When WSTe (P-6m2) is calculated with RPA@PBEsol (remark: doubtful: it includes the strain energy of another functional's geometry), the formation enthalpy is -0.46 eV atom⁻¹. We ran hybrid DFT (HSE06) on trigonal BaSi2 (-0.8% uniaxial strain along [11-20]) and found that its calculated bandgap is 0.00 eV. When unstrained BaSi2 (Pnma) is measured, the band gap is 1.24 eV (diffuse reflectance). When BaMnGa2Ge (P4/mmm) (-1.2% biaxial strain in the (100) plane) is calculated with AM05, the density of electronic states g(E) within roughly 0.2 eV on either side of the Fermi level is 0.392 states/eV per atom, the elastic strain energy is 4.331 meV per atom and the ⟨σ_∥⟩ (tension positive) is -2.929 GPa. We ran rVV10 on VMo2S5Se (P3m1) (on the lattice of WMo2S5Se) and found that its lowest ω_opt(Γ) (< 0 if imaginary) is 21.48 cm⁻¹. When CsAuTe2Se (C2/c) is calculated with DFT (r2SCAN), the electron effective mass m* is 0.87 m_e. We ran SCAN on CsRbNaAlH6 (F-43m) (+1% biaxial strain in the (001) plane, other dimensions held) and found that its elastic strain energy is 0.172 meV per atom and its ⟨σ_∥⟩ (tension positive) is 0.610 GPa. We ran DFT (PBEsol) on Fe5Ga (C2/m) (+2.4% uniaxial strain along [010], other dimensions held) and found that its lowest ω_opt(Γ) (< 0 if imaginary) is 127.9 cm⁻¹. When Rh2In2Sn (P-3m1) (+3% biaxial strain in the (0001) plane) is calculated with BLYP, the density of electronic states g(E) within roughly 0.2 eV on either side of the Fermi level is 0.712 states/eV per atom, the elastic strain energy is 14.35 meV per atom and the ⟨σ_∥⟩ (tension positive) is 3.606 GPa.